DFT results

ZnRbSb [No. 194]
functional: r2SCAN meta-GGA
computed direct band gap: 0.89 eV

ScMn6Ge6 [P6/mmm]
functional: r2SCAN meta-GGA
maximum on-site magnetic moment: 2.42 μB
saturation magnetization: 0.00 T
modulus of the electron spin polarization P(E_F): 0.0 %
magnetic energy difference ΔE = E_other − E_FM (lowest-energy other order): -15 meV per magnetic atom
measured: ordered moment 1.94 μB (for Mn, 300 K, neutron powder diffraction)

Cu2Li4Na3Cl11 [No. 2]
functional: r2SCAN meta-GGA
crystal density: 2.37 g/cm^3
signed distance to the hull of all other phases (positive above): 37 meV per atom
cohesive energy (E_coh): 3.23 eV/atom

1T-LiTiS2 [P-3m1], no spin
functional: r2SCAN meta-GGA
bulk modulus B: 70 GPa

Ti2ReNi [Fm-3m]
functional: r2SCAN meta-GGA
mean atomic volume: 14.2 Å^3/atom

Co3CsTe3 [No. 176]
functional: r2SCAN+rVV10
maximum on-site magnetic moment: 1.91 μB
saturation magnetization: 0.00 T
magnetic energy difference ΔE = E_other − E_FM (lowest-energy other order): -40.3 meV per magnetic atom

PtUGe [No. 194]
functional: r2SCAN meta-GGA
mean atomic volume: 20.6 Å^3/atom
measured: PtUGe (Imm2): volume 19.36 Å³/atom (diffraction)

ThCdF6 [No. 11]
functional: HSE06 hybrid DFT
computed direct band gap: 7.55 eV

Ir2Na9O9 [No. 2]
functional: r2SCAN meta-GGA
maximum on-site magnetic moment: 1.24 μB
saturation magnetization: 0.00 T
magnetic energy difference ΔE = E_other − E_FM (lowest-energy other order): -6 meV per magnetic atom

SrCsI3 [No. 194]
functional: r2SCAN+rVV10
mean atomic volume: 42.7 Å^3/atom

NbZrSe4 [No. 10]
functional: r2SCAN+rVV10
crystal density: 5.86 g/cm^3
signed distance to the hull of all other phases (positive above): 59 meV per atom
cohesive energy (E_coh): 5.16 eV/atom
N(E_F): 0.41 per eV per atom

Hf2GeO6 [C2/c]
functional: DFT (PBE)
mean atomic volume: 11.2 Å^3/atom